## CNTi2 (space group P4/mmm, no. 123), no spin
r2SCAN results
shear modulus: 214 GPa
Young modulus: 513 GPa
experimental value: CNTi2 (alloy, Fm-3m): Young's modulus 430 GPa (sound velocity)